Computed values

Heusler NbCo₂Al(110) surface (Fm3̄m) (6.3-Å-thick slab) was studied in DFT (PBEsol), where its mean distance to the nearest neighbour equals 2.461 Å, its distance between the film's outermost nuclei equals 4.280 Å and its shortest distance between two atoms equals 2.402 Å.
Within HSE06 hybrid DFT, a neutral vacant Ti site (site 2 of 2) in HfZr₂Ti₃N₆ (P2/m) (24-atom simulation cell, with respect to the elemental phases) (remark: doubtful: it includes the strain energy of another functional's geometry) is found to have a formation energy of 2.02 eV.
Within DFT (PBEsol), S replacing Br in hexagonal LaBr₃ (P6₃/m) (1-in-18 replacement) is found to have a net spin moment of the cell of 0.998 μB and a largest spin moment on one atom of 0.420 μB.
As measured, InSe (layered, R3m) has an electron affinity of 4.45 eV (few layers). Within r²SCAN+D3(BJ), a freestanding sheet of γ-InSe (2 layers thick) is found to have an electron affinity of 4.41 eV.
BaLaMg₅Si₃ (Imm2) was studied in MACE-MPA-0 (machine-learned potential), where its bulk modulus equals 48 GPa.
Within r2SCAN meta-GGA, a neutral Mg self-interstitial in MgFe₂P₂O₈ (P1) (26-atom simulation cell) is found to have a net spin moment of the cell of 14 μB and a largest spin moment on one atom of 3.489 μB.
Within DFT-LDA, the (010) surface of SrMg5In6 (Cmmm) (21.2 Å film) is found to have a work function of 3.67 eV.
LaAuO(112̄0) surface (R3̄m) (4.1-Å-thick slab) was studied in DFT (PBEsol), where its electron affinity equals 2.72 eV.
Within DFT (PBEsol), Hf₄Ru₅Sn (P4/mmm) is found to have a volume of 16.4 Å³ per atom.
HRhS₂ (Pmn2₁) was studied in TM (remark: doubtful: it includes the strain energy of another functional's geometry), where its formation energy equals -0.38 eV per atom.
Cs₂HfCl₄Br₂(100) surface (C2/m) (12.7-Å-thick slab) was studied in r2SCAN meta-GGA, where its surface energy equals 0.12 J/m².
Within r²SCAN+SOC, Hf₂ZrC₃ (P1̄) is found to have a density of states within about 0.4 eV of the Fermi level of 0.125 states/eV per atom.
A (101̄0)-cut slab of Na₃Ba₃AsSb₂ (approximately 7 Å thick, indexed in the unit cell of the ordered structure) was studied in PBEsol+D3, where its electron affinity equals 1.94 eV.
When undoped NiMoO4 (C2/m) is measured, the band gap is 2.2 eV. Within DSH, Zr replacing Mo (site 2 of 2) in alpha-NiMoO₄ (1-in-4 replacement) is found to have a calculated widest gap near the Fermi level of 2.211 eV, a calculated gap between filled and empty levels of 2.211 eV, a net spin moment of the cell of 6 μB and a largest spin moment on one atom of 1.834 μB.
Within r²SCAN+D3(BJ), In replacing vanadium in WVS₂Te₂ (P6̄m2) (1-in-4 replacement) is found to have a density of states within about 0.4 eV of the Fermi level of 0.513 states/eV per atom, a spin polarisation near the Fermi level of 21.19 %, a net spin moment of the cell of 3.233 μB and a largest spin moment on one atom of 1.261 μB.
Within DFT (PBEsol), the (100) surface of CoPdNi (C2/m) (21.3 Å film) is found to have a work function of 4.88 eV.
Within rVV10, a freestanding sheet of AlPSiS (P3m1) (3 layers thick) (remark: doubtful: two programs disagree under rVV10) is found to have a mean electron effective mass of 0.76 electron masses.
SrCa₂Zn₂ (I4/mmm) was studied in MACE-MPA-0 (machine-learned potential), where its elastic constant C44 equals 10.36 GPa and its Poisson's ratio (Hill average) equals 0.324.
CdAl₄Sb₄S(112̄0) surface (R3m) (6.5-Å-thick slab) was studied in HSE06 hybrid DFT, where its ionization potential equals 5.42 eV.
Within MS-PBEl, a neutral vacant Ca site (5-fold site) in Ca₅TaN₄F₂ (Amm2) (36-atom simulation cell) (remark: doubtful: a missing or small moment may come from starting with too little spin, or none) is found to have a density of states within about 0.4 eV of the Fermi level of 0.077 states/eV per atom.
Within PET-MAD-S 1.6 (machine-learned potential), Cd replacing Ga (site 2 of 5) in Ba₂CuGa₇ (Cmm2) (1-in-21 replacement) is found to have a substitution energy of 0.46 eV.
V₂WSi₂(100) surface (P4/mbm) (19.3-Å-thick slab) was studied in HSE06 hybrid DFT (remark: doubtful: it includes the strain energy of another functional's geometry), where its surface energy equals 2.60 J/m².
Within HSE06 hybrid DFT, a neutral Pd interstitial in PdZrMoSe6 (Cm) (27-atom cell, from the pure elements) (remark: doubtful: it includes the strain energy of another functional's geometry) is found to have a formation energy of -0.29 eV.
Within r2SCAN meta-GGA, Pb5HgSe6 (C2/m) is found to have a density of 8.285 g/cm³, a mean distance to the nearest neighbour of 2.975 Å, a lattice constant a of 7.501 Å, a lattice constant b of 12.90 Å, a lattice constant c of 7.534 Å and a β of the conventional cell of 109.9 °.
Within HSEsol, Cs₂MoOF₅(100) surface (I4mm) (9.7-Å-thick slab) is found to have an electron affinity of 2.83 eV.
Pt substituting for Ag in AgIF6 (Fm-3m) (1 in 4) was studied in DD-r²SCANH, where its calculated gap between filled and empty levels equals 0.000 eV.
In replacing Zn (site 2 of 2) in Zn₃MoN₄ (Pmn2₁) (1-in-12 replacement) was studied in r²SCAN+D3(BJ)-ATM, where its calculated widest gap near the Fermi level equals 2.424 eV and its calculated gap between filled and empty levels equals 0.000 eV.
In experiments on Ga0.2Al0.8Sb (alloy, F-43m), the band gap is 1.49 eV (300 K, cast ingot, p-type 8.6e17 to 2.8e18 cm-3, optical). Within HSE03, ordered Ga₀.₂Al₀.₈Sb (I4̄m2) is found to have a calculated band gap of 1.36 eV.
A neutral vacant Ru site in Ba₂RuH₆ (Fm3̄m) (36-atom simulation cell) was studied in SCAN+rVV10, where its calculated widest gap near the Fermi level equals 1.996 eV and its calculated gap between filled and empty levels equals 0.000 eV.
Within DFT (PBEsol), ordered In₀.₅Al₀.₅P₀.₂₅Sb₀.₇₅ (Cm) is found to have a volume of 29.3 Å³ per atom.
Within r2SCAN meta-GGA, Sc₅P₄O (I4) is found to have a density of states within about 0.4 eV of the Fermi level of 0.204 states/eV per atom.
Within HSE06 hybrid DFT, Ca replacing Na in NaLaOsH₆ (F4̄3m) (1-in-8 replacement) is found to have a calculated widest gap near the Fermi level of 3.562 eV and a calculated gap between filled and empty levels of 0.000 eV.